First-principles data

Crystal; Symmetry; System; Theory; Remark; Result; lab value
Pb3Si5Ge8; R3m; on the lattice of Sn3Si5Ge8; DFT-PBEsol; -; density of electronic states g(E) within roughly 0.4 eV on either side of the Fermi level 0.179 states/eV per atom; -
rhombohedral CuGePS; R3m, rhombohedral; +3.38% [11̄00]/[112̄0] shear strain; DFT-r2SCAN; without LO-TO splitting; highest-frequency Γ mode without LO–TO splitting 406 cm-1; -
orthorhombic ordered CdSe₀.₆Te₀.₄; Imm2, orthorhombic; -; DFT-HSE06; without LO-TO splitting; highest-frequency Γ mode without LO–TO splitting 188 cm-1; -
patronite vanadium tetrasulfide; C2/c, monoclinic; -; r2SCAN+D3(BJ); -; average volume per atom 21 Å^3/atom; volume 20.99 Å³/atom (diffraction)